| compound | symmetry | functional | remark | result | measured |
|---|---|---|---|---|---|
| C16H26O2S2 | P-1 | r2SCAN+rVV10 | - | field gradient Vzz (O) 16.0 ×10²¹ V/m²; field gradient's asymmetry (O) 0.29; quadrupole coupling size (O) 9.91 MHz; highest NQR line (O) 2.93 MHz; field gradient Vzz (S) -17.6 ×10²¹ V/m²; field gradient's asymmetry (S) 0.30 | - |
| RhV2S6 | #12 | r2SCAN+rVV10 | - | unscreened plasma energy of free electrons 2.24 eV; least unscreened plasma energy over polarisations 0.92 eV; lowest plasmon 7.64 eV; sunlight absorbed by an opaque piece 58 %; daylight through a 10 nm film 34 %; width of hyperbolic range 0.05 eV | - |
| ZrZnInGa | #47 | DFT-r2SCAN | metallic, and in good metals electrons carry most of the heat | bulk over shear modulus 1.65; longitudinal sound speed 4.87 km/s; transverse sound speed 2.82 km/s; mean sound speed 3.13 km/s; Debye temperature 354 K; minimum lattice thermal conductivity 0.84 W/(m K) | - |
| SrAu2Zn6 | P4/mmm | DFT-r2SCAN | - | states at the Fermi level 0.27 per eV per atom | - |
| La11In6Si4 | #139 | DFT-r2SCAN | - | magnetisation 0.022 T; spin polarisation at Fermi level -23 % | - |
| alpha-BaCaAlF7 | - | DFT-r2SCAN | - | gap slope with pressure 87.2 meV/GPa; computed gap slope with log volume -5.98 eV; computed least direct gap slope with log volume -5.98 eV; hydrostatic bulk modulus 68.5 GPa | - |
| Ta4W3Pt | Pmmm | DFT-r2SCAN | - | plasma frequency 4.48 eV; rms Fermi velocity 4.99 ×10⁵ m/s; resistivity times mean free path 13.3 ×10⁻¹⁶ Ω m²; lowest plasma frequency 4.30 eV; highest plasma frequency 4.63 eV; resistivity times mean free path along best axis 11.8 ×10⁻¹⁶ Ω m² | - |
| Sr2CuZn3Sn4 | P-4m2 | DFT-r2SCAN | - | electrons per atom (filled shells, Sn 5p) 3.6; band centre from the Fermi level (filled shells, Sn 5p) -2.66 eV | - |
| Sc6RhIn5 | #65 | DFT-r2SCAN | - | mean Bader basin volume (Sc) 12.7 Å³; mean Bader basin volume (Rh) 29.7 Å³; mean Bader basin volume (In) 30.0 Å³ | - |
| C12H11FeNO5S | #2 | r2SCAN+rVV10 | - | electrons per atom (filled shells, N 2p) 3.6; band centre from the valence band top (filled shells, N 2p) -5.70 eV; electrons per atom (filled shells, H 1s) 0.6; band centre from the valence band top (filled shells, H 1s) -5.92 eV; electrons per atom (filled shells, Fe 3d) 6.8; band centre from the valence band top (filled shells, Fe 3d) -1.54 eV | - |
| Cs3USe4 | #13 | r2SCAN+rVV10 | - | sizes of spin moments (with spin-orbit coupling, U) 1.21 μB | - |
| NiIr4CuGa2 | #123 | DFT-r2SCAN | - | quadrupole coupling size (Cu) 3.03 MHz; highest NQR line (Cu) 1.52 MHz | - |
| Rb2NiMnSe4 | Fddd | r2SCAN+rVV10 | - | largest spin moment within a sphere 3.23 μB | - |
| Cs3Pb2I5Br2 | #139 | r2SCAN+rVV10 | - | mean Bader basin volume (Cs) 44.3 Å³; mean Bader basin volume (Pb) 25.1 Å³; mean Bader basin volume (I) 53.5 Å³; mean Bader basin volume (Br) 49.8 Å³ | - |
| K2CdSnCl6 | #146 | r2SCAN + spin-orbit coupling | - | valence spin splitting 0.00 meV; conduction spin splitting 0.00 meV | - |
| BaIn2Bi | #123 | r2SCAN+rVV10 | - | band centre from the Fermi level (filled shells, Bi 6s) -10.61 eV; electrons per atom (filled shells, Bi 6p) 3.7; band centre from the Fermi level (filled shells, Bi 6p) -2.03 eV | - |
| SrCu(CO3)2 | P-1 | DFT-r2SCAN | - | nearest neighbours (C–O) 1.26 Å; nearest neighbours (Cu–O) 1.94 Å; nearest neighbours (Sr–O) 2.52 Å | - |
| Sc4RuPt3 | #123 | DFT-r2SCAN | - | mean Bader basin volume (Sc) 10.0 Å³; mean Bader basin volume (Ru) 23.3 Å³; mean Bader basin volume (Pt) 25.0 Å³ | - |
| Sr6Pd2Zn | P-31m | DFT-r2SCAN | - | quadrupole coupling size (Pd) 2.29 MHz; highest NQR line (Pd) 0.686 MHz; field gradient Vzz (Zn) -0.43 ×10²¹ V/m²; field gradient's asymmetry (Zn) 0.00; quadrupole coupling size (Zn) 1.26 MHz; highest NQR line (Zn) 0.378 MHz | - |
| NH4C2HO4 | P21/c | r2SCAN+rVV10 | - | computed least direct gap 3.60 eV | - |
| Cs3Cu3As2 | #166 | r2SCAN+rVV10 | - | electrons per atom (filled shells, As 4p) 4.5; band centre from the valence band top (filled shells, As 4p) -1.84 eV | - |
| MnSe3O9 | Cc | r2SCAN+U | - | electron density of states mass 8.3 m_e; effective density of conduction states at 300 K 6e+20 per cm³; distance to the next conduction band of its spin 0.01 eV; hole mass 39 m_e; hole density of states mass 11 m_e; effective density of valence states at 300 K 9.4e+20 per cm³ | - |
| Ag2MgTeS4 | #74 | DFT-r2SCAN | - | elastic constant (C44) 25.0 GPa; elastic constant (C55) 26.0 GPa; elastic constant (C66) 28.8 GPa | - |
| Ag3Rh(PO4)2 | #12 | DFT-r2SCAN | - | volume 11.9 Å³/atom | - |
| Y2Pt2Ge | #15 | DFT-r2SCAN | - | interband ε2 (3 eV) 9.8; interband ε2 (5 eV) 8.7 | - |
| In3Bi | #123 | r2SCAN+rVV10 | elastically unstable | density 8.30 g/cm³ | - |
| Cs3Na2Br5 | #71 | r2SCAN+rVV10 | - | nearest neighbours (Na–Br) 2.84 Å; nearest neighbours (Cs–Br) 3.65 Å | - |
| Zr4GaGe7 | #119 | DFT-r2SCAN | - | unscreened plasma energy of free electrons 2.90 eV; least unscreened plasma energy over polarisations 1.91 eV; lowest plasmon 17.61 eV; sunlight absorbed by an opaque piece 43 %; daylight through a 10 nm film 15 %; width of hyperbolic range 0.00 eV | - |
| V5W4Ru | #123 | DFT-r2SCAN | - | interband ε2 (3 eV) 22; interband ε2 (5 eV) 19 | - |
| VFeCoGe | #216 | r2SCAN + spin-orbit coupling | - | spin magnetisation 0.50 T | VFeCoGe (alloy, Im-3m): saturation moment per atom 0.4481 μB (100 K, magnetization isotherm to 3 T) |
| FrTl3Br4 | #65 | r2SCAN shifted to the HSE06 gap + spin-orbit coupling | - | refractive index at long wavelengths 2.06; electronic permittivity 4.23; refractive index at 589 nm 2.17; birefringence at long wavelengths 0.006; birefringence at 589 nm 0.007; Abbe number 12 | - |
| CsCu2GeF8 | C2/m | DFT-HSE06 | - | computed band gap 0.56 eV | - |